DFT-PBEsol predicts that NaK2Cl3 in P-3m1 (-0.75% biaxial strain in the (0001) plane) has a volume of 27 Å^3/atom. PET-OMAD-S (machine-learned potential) gives AlScY2N4 in R-3m (remark: without LO-TO splitting) a highest phonon wavenumber at q = 0 (without LO–TO splitting) of 653 cm^-1. PET-OMat-S (machine-learned potential) gives Fe2BaTe3 in Cmcm a bulk modulus K of 27 GPa. PBE+U gives AlFeCsF6 in Imma an E_f of -3.3 eV atom⁻¹. DFT-PBEsol predicts that Ge4SiC3 in P3m1 (at 1.5 GPa) has a volume of 13 Å^3/atom. DFT-PBE gives Zn2SeS in P-4m2 (+1% biaxial strain in the (001) plane) (remark: without LO-TO splitting) a highest phonon wavenumber at q = 0 (without LO–TO splitting) of 294 cm^-1. PET-OMat-S (machine-learned potential) gives MoW4 in C2/m (+0.8% biaxial strain in the (100) plane) an elastic strain energy of 3.215 meV/atom and a mean in-plane stress σ_∥ (positive = tensile) of 3.914 GPa. DFT-PBE gives zinc-blende InP in F-43m (-1.5% uniaxial strain along [110]) a lowest optical-branch frequency at the BZ center (negative for an imaginary mode) of 290.9 cm^-1. DFT-PBE predicts that Cd4Ni2La in P42/mnm has a net spin moment of 0.0 μB per atom. GFN1-xTB (tight binding) gives In6N5P in P3m1 a bulk modulus K of 71 GPa. GLLB-SC predicts that W4SeTe7 in P3m1 (remark: doubtful) has a hole conductivity effective mass (directional harmonic mean) of 0.595 m_0. DFT-PBE gives wolframite-type TaScO4 (+1.5% uniaxial strain along [001]) a hole conductivity effective mass (directional harmonic mean) of 3.379 m_0, an elastic strain energy of 1.673 meV/atom and a stress along the uniaxial loading direction (positive for tension) of 3.206 GPa. DFT-PBEsol gives AlGa3InP5 in R3m (remark: doubtful) an ε_∞ (isotropic average) of 10.24 and a mean long-wavelength refractive index of 3.200. r2SCAN+rVV10 predicts that Hf2LaKO6 in Amm2 has a hole conductivity effective mass (directional harmonic mean) of 1.396 m_0. PET-OMat-S (machine-learned potential) predicts that NbTaN2 in P3m1 has an E_f of -0.8 eV atom⁻¹. DFT-PBEsol gives CrYGe3 in P63/mmc (spins ferromagnetic) a net spin moment of 0.3 μB per atom. DFT-r2SCAN predicts that Zn2HgCdS4 in Cm has a hole conductivity effective mass (directional harmonic mean) of 0.392 m_0. DFT (LDA) predicts that SnSi4C5 in R3m (+1.2% biaxial strain in the (10-10) plane) has an elastic strain energy of 4.867 meV/atom and a mean in-plane stress σ_∥ (positive = tensile) of 5.755 GPa. PET-OMat-S (machine-learned potential) predicts that Al2GaSb3 in P3m1 (at 2 GPa) has a lowest optical-branch frequency at the BZ center (negative for an imaginary mode) of 40.58 cm^-1. In experiments on unstrained Co3La2 (Cmce), the volume is 19.59 Å³/atom (diffraction). DFT-PBEsol predicts that Co3La2 in Cmce (-2% biaxial strain in the (001) plane) has a volume of 18 Å^3/atom. RPBE predicts that Co4Zr4Sb3As in P-43m has a hole conductivity effective mass (directional harmonic mean) of 1.403 m_0, a polycrystalline shear modulus in the Voigt-Reuss-Hill approximation of 76.35 GPa, an E_VRH of 192.5 GPa, a second-order elastic constant C11 of 258.5 GPa and a second-order elastic constant C12 of 71.95 GPa. PET-MAD-S 1.6 (machine-learned potential) predicts that Al3InSb4 in Amm2 has a volume of 31 Å^3/atom. DFT-PBE predicts that SnSi5C6 in Pm has an E_f of 0.0 eV atom⁻¹. In the lab, unstrained NbO2 (I41/a) shows a volume of 11.69 Å³/atom (diffraction). PET-OMat-S (machine-learned potential) gives NbO2 in I41/amd (-3% biaxial strain in the (001) plane) a volume of 12 Å^3/atom.